Calculated properties

Within r²SCAN+rVV10, Lu2CoZrO6 (Fm-3m, No. 225) (remark: doubtful) is found to have a volume of 12.1 Å³/atom.

Li2NbBiO6 (R3, No. 146) ((0001)-plane biaxial strain: -2%) was studied in SevenNet-0 (machine-learned potential), where its volume equals 12.0 Å³/atom.

ScGaN2 (C2/m) was studied in SevenNet-l3i5 (machine-learned potential), where its volume equals 10.8 Å³/atom.

Within DFT-r2SCAN, TiTaNbRu3 (Amm2, No. 38) ((010)-plane biaxial strain: -2.4%) is found to have a volume of 15.0 Å³/atom.

Within DFT-r2SCAN, YScInN3 (P3m1, No. 156) is found to have a volume of 12.9 Å³/atom.

Within rigid-ion Morse (force field), Zn2SnSiO6 (R3, No. 146) is found to have a volume of 9.9 Å³/atom.

Within r²SCAN+D3(BJ)-ATM, WMoSe4 (Pmmn) (+1% uniaxial strain along [010]) is found to have a volume of 21.0 Å³/atom.

hexagonal GaTe (P63/mmc, No. 194) was studied in PBE+D3(BJ), where its volume equals 29.9 Å³/atom. In experiments on GaTe (C2/m), the volume is 29.94 Å³/atom (diffraction).

Cd2AsCl (P3m1, No. 156) was studied in PBEsol+D3(BJ), where its volume equals 27.0 Å³/atom.

Within MACE-MPA-0 (machine-learned potential), GeSc2SeTe3 (Imm2, No. 44) ((100)-plane biaxial strain: +1.5%) is found to have a volume of 29.4 Å³/atom.

Mn5Tl3O14 (P31m, No. 157) was studied in PBE+U, where its volume equals 15.3 Å³/atom.

Li4CaCdGe2 (R-3m) (-1% biaxial strain in the (0001) plane) was studied in SevenNet-0 (machine-learned potential), where its volume equals 17.7 Å³/atom.

SnTiC2 (R-3m, No. 166) was studied in DFT (LDA), where its volume equals 11.2 Å³/atom.

MgScGaO4 (R3m, No. 160) (uniaxial strain ∥ [0001]: +1.5%) was studied in DFT-PBE, where its volume equals 11.6 Å³/atom.

Within DFT-PBE, Mg3SnO4 (Cmmm, No. 65) is found to have a volume of 11.6 Å³/atom.

La4InSnSi4 (P4/m, No. 83) was studied in SevenNet-0 (machine-learned potential), where its volume equals 25.5 Å³/atom.